According to LDA, rhombohedral FeAl₂B₆ [R-3m, rhombohedral] has a net magnetization of 0.22 μ_B/atom.
According to PBE, 4H-zinc sulfide (initialized in the P63mc phase) (remark: without LO-TO splitting) has a highest Γ-point phonon frequency of 325 cm⁻¹. Experiment gives ZnS (F-43m) a highest zone-centre phonon of 276.9 cm⁻¹ (inelastic neutron scattering at room temperature).
At the MACE-MPA-0 (machine-learned potential) level, tetragonal Sr₂ZrRuO₆ [I4/m, tetragonal] (+1% uniaxial strain parallel to [100]) shows a volume of 13.5 Å^3/atom.
At the B3LYP level, cubic ordered Cd₀.₇₅Zn₀.₂₅Te [P-43m, cubic] shows a calculated band gap Eg of 1.78 eV.
At the r2SCAN+D3(BJ)-ATM level, w-BN [P63mc] (+1.6% biaxial strain in the (10-10) plane) shows a calculated lowest direct bandgap of 8.772 eV. In experiments on BN (hexagonal (layered), P63/mmc), the smallest direct gap is 6.42 eV (film, 300 K, photocurrent excitation spectroscopy).
According to PET-OMat-S (machine-learned potential), hexagonal BaZrIr₆Si₄ [P6/mmm, hexagonal] has a volume of 16.8 Å^3/atom.
At the GFN1-xTB (tight binding) level, orthorhombic ordered Zr₀.₅Ti₁.₅VN₃ [Pmm2, orthorhombic] shows a volume of 8.7 Å^3/atom.
According to LDA, hexagonal SrAu₅ [P6/mmm, hexagonal] (+1.5% uniaxial strain parallel to [0001]) (remark: without LO-TO splitting) has a highest Γ-point phonon frequency of 210 cm⁻¹.
At the PBEsol level, cubic Zr₃TaC₄ [Pm-3m, cubic] shows a bulk modulus K of 263 GPa.
At the optB88-vdW level, RbBr [Pm-3m] shows a volume of 35.0 Å^3/atom. In experiments on RbBr (Fm-3m), the volume is 40.65 Å³/atom (diffraction).
According to PBEsol, monoclinic AlGaHfMoO₈ [Cm, monoclinic] (+2.4% biaxial strain parallel to (010), zero out-of-plane strain) has a calculated lowest direct bandgap of 1.906 eV.
At the r²SCAN level, tetragonal Ta₂Nb₂CN₃ [P4/mmm, tetragonal] (at 6 GPa) shows a density of states within about 0.2 eV of the Fermi energy of 0.444 states/eV per atom.
At the PBE level, monoclinic TiSi₃O₈ [C2/m, monoclinic] (in the unit cell of GeSi₃O₈) (remark: doubtful) shows a me* of 2.35 m₀.
At the r²SCAN level, rhombohedral bismuth ferrite (remark: not the ground state) shows a highest spin magnetic moment among all atomic sites of 4.128 μB. In experiments on it, the ordered moment is 3.75 μB (R3c, for Fe).
According to rVV10, SnSi3 [R3m] (on the lattice of GeSi3) has a calculated band gap Eg of 0.00 eV.
At the PBEsol level, cubic MgIn [Pm-3m, cubic] shows a theoretical density of 5.089 g/cm³, a mean NN distance of 3.089 Å, a unit-cell edge length a of 3.567 Å and an average distance from the In site to its 8 nearest neighbors of 3.089 Å.